1. Li2CdSiS4 (I-4), uniaxial strain ε = -2% along [001]: r2SCAN computed Eg (direct) 3.946 eV [experiment: unstrained Li2CdSiS4 (Pmn21): band gap = 3.76 eV]
2. WMoO6 (Amm2), uniaxial strain ε = +3% along [010]: PBE0@PBE computed Eg (direct) 3.942 eV
3. SnGe2SiO8 (P-1), (001) biaxial strain, ε∥ = +2%, ε⊥ = 0: vdW-DF-C09 computed Eg (direct) 1.152 eV
4. CsKO (F-43m), (111) biaxial strain, ε = +1.6%: LDA computed Eg (direct) 2.445 eV
5. Mg2ZnO3 (P3m1): PBEsol+D3 computed Eg (direct) 1.935 eV
6. AlSbO4 (P3121): PBEsol computed Eg (direct) 2.666 eV
7. GeSiO4 (P21/c): PBEsol computed Eg (direct) 2.248 eV
8. CdI2, nanosheet: PBE computed Eg (direct) 2.743 eV
9. SnSi3C4 (Amm2): GFN1-xTB (tight binding) computed Eg (direct) 1.820 eV
10. In2BrI (Cm), (001) biaxial strain, ε∥ = +2%, ε⊥ = 0: HSE06@PBE computed Eg (direct) 1.153 eV
11. MgZn2O3 (Imm2): r2SCAN computed Eg (direct) 1.982 eV [experiment: MgZn2O3 (alloy, P63mc): band gap = 3.99 eV (film, optical transmission)]
12. RbKAs2F12 (P-1), with the lattice vectors of CsKAs2F12: r2SCAN computed Eg (direct) 6.215 eV
13. monoclinic InSe (C2/m): GW (G0W0@PBE) computed Eg (direct) 1.501 eV [experiment: InSe (rhombohedral, R3m): smallest direct gap = 1.35 eV]
14. AlBAs2 (Pmm2): r2SCAN+D3(BJ) computed Eg (direct) 0.780 eV
15. defect chalcopyrite CdGa2Te4: HSE06@PBE computed Eg (direct) 1.669 eV
16. Cs3AuTe (P63/mmc), at 1 GPa: HSE06@PBE computed Eg (direct) 2.535 eV
17. B4 MgO: GW (G0W0@LDA) computed Eg (direct) 5.999 eV [experiment: MgO (Fm-3m): band gap = 7.8 eV (direct)]
18. Ga3AlO6 (Cm), (100) biaxial strain, ε∥ = -2.4%, ε⊥ = 0: PBE computed Eg (direct) 2.960 eV [experiment: Al0.5Ga1.5O3 (alloy, monoclinic beta, C2/m): band gap = 5.15 eV (film, XPS energy loss onset)]
19. HfNBr, sheet: revPBE computed Eg (direct) 2.443 eV
20. Na2ZnSiO4 (Pc): r2SCAN computed Eg (direct) 4.085 eV
21. wurtzite GaAs (P63mc): WC (remark: doubtful: the gap is so narrow that the bands may be crossed or inverted) computed Eg (direct) 0.100 eV [experiment: GaAs (sphalerite, F-43m): band gap = 1.43 eV (at Γ)]
22. GeSi3O8 (Cmmm): PBE computed Eg (direct) 3.937 eV
23. open-framework Si (Si24) (Cmcm): PBEsol computed Eg (direct) 0.506 eV [experiment: smallest direct gap = 1.39 eV (powder, optical absorption edge)]
24. ScBa2NbO6 (P4/mmm), +4.5% biaxial strain in the (001) plane: B3LYP+D3(BJ)-ATM computed Eg (direct) 2.249 eV